DFT results

Within PBE, fluorite-type AuIn2 (uniaxial strain ε = +0.5% along [001]) is found to have a calculated band gap of 0.00 eV. In experiments on unstrained AuIn2 (Fm-3m), the band gap is 0 eV (a metal, no gap).
fluorite-type BaF2 was studied in PBEsol, where its electron effective mass equals 0.48 m₀.
Within B3LYP, Nowotny–Juza LiZnN is found to have a calculated smallest direct gap of 2.439 eV. When it is measured, the band gap is 1.91 eV (at an unstated temperature).
Within PBEsol, AlBAs2 (R3m) ((0001) plane strained biaxially by -0.8%) is found to have a volume per atom of 17.9 Å3/atom.